DFT results

In5SnSb3Te [#1] was studied in r2SCAN meta-GGA, where its compression modulus equals 40 GPa.
Sc4GeS3 [#139] was studied in r2SCAN meta-GGA, where its compression modulus equals 98 GPa.
Within r2SCAN+rVV10, rock-salt KBr [Fm-3m] is found to have a compression modulus of 18 GPa. Measurements on it find a bulk modulus of 15.55 GPa (298 K, adiabatic).
Within r2SCAN meta-GGA, Ta2Cr2C3 [#12] is found to have a compression modulus of 222 GPa.
TlPrTe2 [#166] was studied in r2SCAN meta-GGA, where its compression modulus equals 31 GPa.
Within r2SCAN meta-GGA, CoAl2Si2 [C2/m] is found to have a compression modulus of 135 GPa.
Within r2SCAN meta-GGA, calcium metavanadate [#12] is found to have a compression modulus of 34 GPa. Experimentally, CaV2O6 (C2/m) has a bulk modulus of 49.1 GPa (powder, high-pressure synchrotron X-ray diffraction).
InGa4As5 [#44] was studied in r2SCAN+rVV10, where its compression modulus equals 71 GPa.
zirconium tritelluride [#11] was studied in r2SCAN+rVV10, where its compression modulus equals 34 GPa.
BaSrCoN2 [C2/m] was studied in r2SCAN meta-GGA, where its compression modulus equals 45 GPa.
Sm2SiO4Se [#57] was studied in r2SCAN meta-GGA, where its compression modulus equals 115 GPa.
Within r2SCAN+rVV10, ZrZn [#221] is found to have a compression modulus of 118 GPa.